Computed values

IrNaS2 (#156)
functional: DSH
computed energy band gap: 2.47 eV

low-pressure Mg3BN3, +1% (11-20) biaxial strain, out-of-plane dimension fixed
functional: RS-DDH
computed energy band gap: 3.22 eV

Ag5Pd (R32), on the lattice of Ag5In
functional: HSE06
computed energy band gap: 0.00 eV

D019 Co3W (#194), -3% [0001] uniaxial strain, lateral dimensions fixed
functional: r²SCAN+rVV10
computed energy band gap: 0.00 eV

Zn3PtMg3Ge2 (#189)
functional: r2SCAN
computed energy band gap: 0.00 eV

RuLa2Ge (#38)
functional: HISS
computed energy band gap: 0.00 eV

AlZn2Sc3Mg3 (#189)
functional: HSEsol
computed energy band gap: 0.00 eV

monoclinic Cu2SiS3, [010]–[100] shear strain: +1.8%
functional: GLLB-SC
computed energy band gap: 2.84 eV
observed: unstrained Cu2SiS3 (Cc): band gap 2.56 eV (powder)

In4BAs2PSb2 (Cm), -2.4% biaxial strain in the (001) plane
functional: LDA
remark: doubtful: the gap is so narrow that the bands may be crossed or inverted
computed energy band gap: 0.02 eV

In2CuPd (#225)
functional: HSE12s
computed energy band gap: 0.00 eV

Mg2Ga2S3Te2 (P-3m1)
functional: rev-vdW-DF2
computed energy band gap: 1.13 eV

Ge4SF6 (#146), external pressure of 3 GPa
functional: N12-SX
computed energy band gap: 3.87 eV